First-principles data

WC predicts that ordered Hf0.4Ti0.6N in R-3m has a calculated band gap of 0.00 eV.

GGA-PBE predicts that FeCoPd2 in I-4m2 has a calculated band gap of 0.00 eV.

HSE06@PBE gives ZnSnO3 in R32 (same cell size and shape as CdSnO3) a calculated band gap of 2.11 eV. In the lab, unstrained ZnSnO3 (R-3) shows a band gap of 3.7 eV (powder, optical absorption).

PBEsol0 predicts that ordered Al0.75Ga0.25As in P-43m has a calculated band gap of 2.64 eV. As measured, Al0.75Ga0.25As (alloy, F-43m) has a band gap of 2.0 eV (300 K, indirect, Schottky barrier photoresponse).

HSE06@PBE gives a sheet of Ga4Se3S a calculated band gap of 2.86 eV.

PBE+U predicts that cubic PbTiO3 in Pm-3m has a calculated band gap of 2.04 eV.

r²SCAN predicts that MoVS4 in P-3m1 has a calculated band gap of 0.00 eV.

HSE gives ScCu2GaO4 in P-3m1 a calculated band gap of 2.57 eV.

GGA-PBE predicts that Ruddlesden–Popper Sr2FeO3F has a calculated band gap of 0.00 eV.

LAK gives ordered Ga0.75Al0.25N in P3m1 (+0.8% [0001] uniaxial strain) a calculated band gap of 2.93 eV. As measured, Ga0.75Al0.25N (alloy) has an optical gap of 4.2 eV (film, nanostructure, 10 K, approximate absorption edge, waveguide layer in GaN quantum dot heterostructure, photoluminescence excitation).

HSE gives MnSnSe3 in R3 a calculated band gap of 0.00 eV.

DFT-LDA gives SnSeTe in P3m1 ((0001) in-plane biaxial strain of +1%) a calculated band gap of 0.00 eV.

GGA-PBEsol gives Ti2Sn in P6_3/mmc a calculated band gap of 0.00 eV.

GGA-PBEsol gives α-quartz GeO2 in P3_221 a calculated band gap of 3.37 eV. When GeO2 (P3221) is measured, the band gap is 6.6 eV (hexagonal, quartz type).

HSE06@PBE gives MoSeTe in P-3m1 a calculated band gap of 0.80 eV.

r²SCAN gives Ni3TeP3Cl3 in R3 (+1.6% uniaxial strain along [0001]) a calculated band gap of 0.00 eV.